Formula	Symmetry	Case	Theory	Remark	Result	observed
monoclinic AlNaSSe3Zn2	Cm	-	PBEsol	-	average electron effective mass 0.16 m_0	-
triclinic Al2Au2S2SeTe	P1	-	PET-OMAD-S (machine-learned potential)	-	atomic volume 23 Å³/atom	-
tetragonal In2Ir	I4/mcm	-	N12	doubtful	D(E) averaged from about 0.2 eV below to about 0.2 eV above EF 0.520 states/eV per atom	-
tetragonal GeHf2	I4/mcm	uniaxial strain ε = +4.5% along [100]	rev-vdW-DF2	doubtful	D(E) averaged from about 0.2 eV below to about 0.2 eV above EF 0.375 states/eV per atom	-
rhombohedral AuNiYZn	R3m	-	r2SCAN	-	D(E) averaged from about 0.2 eV below to about 0.2 eV above EF 0.547 states/eV per atom; average Fermi velocity 5.491 10⁵ m/s	-
rhombohedral BZO (BaZrO3)	R-3c	-	PBEsol	-	atomic volume 15 Å³/atom	BaZrO3 (Pm-3m): volume 14.73 Å³/atom (diffraction)
trigonal PtS3Se3Sn2	P3m1	pressure: 2 GPa	r2SCAN+D3(BJ)	-	calculated band-gap energy 0.3 eV	-
rhombohedral S2Sc3	R-3m	+6.75% shear deformation between [11-20] and [0001]	r2SCAN	-	average nearest-neighbor distance 2.532 Å; shortest center-to-vertex distance in the S coordination polyhedron 2.530 Å; maximum first-shell bond length around sulfur 2.645 Å	-
rhombohedral AlN5Sc2Y2	R3m	uniaxial strain ε = +2% along [1-100]	revTPSS	doubtful: the gap is so narrow that the bands may be crossed or inverted	calculated band-gap energy 0.1 eV	-
orthorhombic CoCuW2	Pmm2	-	BEEF-vdW	-	atomic volume 14 Å³/atom	-
hexagonal cobalt monoboride (CoB)	P-6m2	at the lattice parameters of RuB	r2SCAN+SOC	-	calculated band-gap energy 0.0 eV	unstrained CoB (Pnma): band gap 0 eV (a metal, no gap)
orthorhombic BrClF2PdRb2	Amm2	-	PET-MAD-S 1.6+D3(BJ) (machine-learned potential)	-	aggregate shear-wave velocity VS 1.706 km/s; Debye temperature from elastic wave velocities 194.7 K	-